Computed values

| Crystal | Symmetry | Case | measured | Method | V/N [Å³/atom] |
|---|---|---|---|---|---|
| crystalline borazine (BNH2) | - | - | volume = 10.14 Å³/atom (diffraction) | rVV10 | 9.2 |
| C11H20P2O3 | P1 | - | - | rVV10 | 9.5 |
| Zr5C4O | R-3m | - | - | DFT-HSE06 | 12.8 |
| C3H9ClSi | P21/m | at 4 GPa | - | r²SCAN+D3(BJ) | 8.6 |
| B4N3P | Amm2 | - | - | GFN1-xTB (tight binding) | 7.4 |
| Hf4InGaC2 | R-3m | - | - | DFT-PBEsol | 16.5 |
| cubic CsPbBr3 | Pm-3m | +0.5% uniaxial strain along [110] | unstrained CsPbBr3 (Pm-3m): volume = 40.45 Å³/atom (diffraction) | DFT-r2SCAN | 42.0 |
| γ-La | - | - | La (Fm-3m): volume = 37.03 Å³/atom (diffraction) | PBEsol+D3(BJ) | 31.7 |
| Na2Cs4SbP | P-6m2 | - | - | PET-MAD-S 1.6 (machine-learned potential) | 42.2 |
| NbTa2Ge3C6 | P3m1 | - | - | DFT-r2SCAN | 13.1 |
| Y-Co-Zn compound YCoZn4 | F-43m | at 10 GPa | - | optPBE-vdW | 14.5 |
| Ti-Ni-Cu compound TiNiCu2 | P2_1/m | (001) in-plane biaxial strain of +1% | - | PET-OMAD-S (machine-learned potential) | 12.3 |
| TiTa2NiSi4 (titanium tantalum nickel silicide) | Pmm2 | at 3 GPa | - | HSE12s | 14.2 |
| 1T-HfSe2 | P-3m1 | +3% [1-100] uniaxial strain | - | rev-vdW-DF2 | 25.3 |
| LiBaSeF | P4/nmm | - | - | DFT-HSE06 | 21.5 |
| Hf-Zn-Ni-Al compound Hf2ZnNi3Al2 | P3m1 | - | - | DFT-r2SCAN | 14.6 |
| Be-Hf-Zr compound Be8HfZr3 | Fmmm | - | - | PET-MAD-S 1.6 (machine-learned potential) | 13.5 |
| InGaAs2 | P3m1 | +1.6% biaxial strain in the (10-10) plane | - | DFT-r2SCAN | 26.2 |
| PtSrS2O | Cmcm | - | - | HISS+SOC | 19.6 |
| CdRuNi2C (cadmium ruthenium nickel carbide) | P4/mmm | +1.5% [100] uniaxial strain | - | DFT-r2SCAN | 12.1 |
| FeAuSb4 (iron gold antimonide) | P2/m | (001) in-plane biaxial strain of +1.5% | - | DFT-PBEsol | 22.9 |
| Lu2OS2 | P2_1/c | - | - | DFT-PBEsol | 17.7 |
| Ti-Al compound Ti5Al4 | P6_3/mcm | - | - | EAM (force field) | 18.1 |
| Nb | Im-3m | -1.6% biaxial strain in the (110) plane | unstrained Nb (Im-3m): volume = 18.56 Å³/atom (diffraction) | DFT-r2SCAN | 17.9 |
| Li3MoO3F3 | R3 | - | - | PET-OMAD-S (machine-learned potential) | 10.2 |
| YMg2La | Fm-3m | - | - | PET-OMat-S (machine-learned potential) | 29.3 |
| tetragonal Nb5Ge3 | - | - | - | DFT-PBEsol | 16.5 |
| La2Cs2TeSe3 | P3m1 | - | - | SevenNet-l3i5 (machine-learned potential) | 38.7 |
| Ca5Se4Te | I4/m | - | - | DFT-HSE06 | 27.5 |
| Au4Y4SiGe3 | Cm | - | - | MACE-MPA-0 (machine-learned potential) | 21.0 |
| Mg2Sc6O (magnesium scandium oxide) | Fm-3m | at 6 GPa | - | DFT-HSE06 | 19.4 |
| In5Ga3As8 (indium gallium arsenide) | C2/m | - | - | r²SCAN+SOC | 21.4 |